Calculated properties

GFN1-xTB (tight binding) predicts that CSi5 in Imm2 has an average volume per atom of 17.8 Å³/atom.
PBEsol predicts that CaZn2P2 in P-3m1 (-1.5% biaxial strain in the (10-10) plane) has an average volume per atom of 18.1 Å³/atom. In experiments on unstrained CaZn2P2 (P-3m1), the volume is 19.31 Å³/atom (diffraction).
PBEsol gives hexagonal CdTe an average volume per atom of 34.2 Å³/atom. In the lab, CdTe (F-43m) shows a volume of 34.01 Å³/atom (diffraction).
PBE+D3 predicts that Se in P3121, trigonal has an average volume per atom of 25.6 Å³/atom. When it is measured, the volume is 27.10 Å³/atom (diffraction).